Simulation summary

Compound; Symmetry; Case; Method; Calculated Eg (direct) [eV]; experimental value
CdZnSSe; R3m, no. 160; -; HSE06@PBE; 1.526; Cd0.5Zn0.5S0.5Se0.5 (wurtzite, P63mc): band gap = 2.45 eV (film, 300 K, optical transmission)
ordered Ga₀.₅Al₀.₅Sb; P3m1, no. 156; -4.5% (112̄0) biaxial strain, out-of-plane dimension fixed; PBE0; 1.314; -
InGaAl₄N₆; Cm, no. 8; -3% isotropic strain within the (010) plane; DFT-PBE; 2.435; -
half-Heusler ScNiBi; F4̄3m, no. 216; -; DFT (r2SCAN); 1.177; -
KNa₂Cl₃; Immm, no. 71; -; GW (G₀W₀@PBE); 7.846; -
GeSi₂O₆; C2, no. 5; -; GW (G₀W₀@PBE); 7.789; -
CdZnH₂F₂; Cmmm, no. 65; at p = 5 GPa; optB88-vdW; 1.466; -
Mg2TiSn3O10; Cm; +1.5% biaxial strain in the (001) plane; DFT (LDA); 2.618; -
K2LiGaH6; Fm-3m; at 3 GPa; DFT-PBE; 1.607; -
MgHgAsBr; R3m; -; hybrid DFT (HSE06); 0.636; -
Li₂TaNbO₆; R3, no. 146; -; GW (G₀W₀@PBE); 5.062; -
ordered In₀.₅Ga₁.₅O₃; Cm, no. 8; -3% isotropic strain within the (010) plane; B3LYP; 3.859; In0.5Ga1.5O3 (alloy, monoclinic beta-Ga2O3 type (dominant), C2/m): band gap = 4.55 eV (film)